First-principles data

scheelite-type lead tungstate by PBEsol → ΔH$_f$ -1.9 eV atom⁻¹; vs measured: formation enthalpy -268.1 kcal/mol (stolzite)
Ta$_2$VN$_3$ in P$\bar{6}$ by PBEsol → ΔH$_f$ -1.2 eV atom⁻¹
Sr$_2$ZnAs$_2$ in I4/mmm by PBEsol → ΔH$_f$ -0.8 eV atom⁻¹
beta-magnesium silicide by PBE → ΔH$_f$ -0.1 eV atom⁻¹; vs measured: formation enthalpy -67 kJ/mol
ZrTiW$_2$N$_4$ in I$\bar{4}$m2 by PBEsol → ΔH$_f$ -0.9 eV atom⁻¹
IrPt in P-6m2 by PBEsol → ΔH$_f$ 0.2 eV atom⁻¹
IrCuAl2 in P4/mmm by PET-OMat-S (machine-learned potential) → ΔH$_f$ -0.6 eV atom⁻¹
defect chalcopyrite cadmium indium telluride in I$\bar{4}$ by r2SCAN+rVV10 (remark: doubtful: it includes the strain energy of another functional's geometry) → ΔH$_f$ -0.5 eV atom⁻¹
ordered AlP$_{0.5}$Sb$_{0.5}$ in R3m by r2SCAN+D4 (remark: doubtful: it includes the strain energy of another functional's geometry) → ΔH$_f$ -0.4 eV atom⁻¹
HfTiCN in P3m1 by r2SCAN → ΔH$_f$ -0.9 eV atom⁻¹
NbTi$_3$N$_4$ in Cmmm by r2SCAN → ΔH$_f$ -1.7 eV atom⁻¹
AgRh$_3$ in Pm$\bar{3}$m by PBE → ΔH$_f$ 0.3 eV atom⁻¹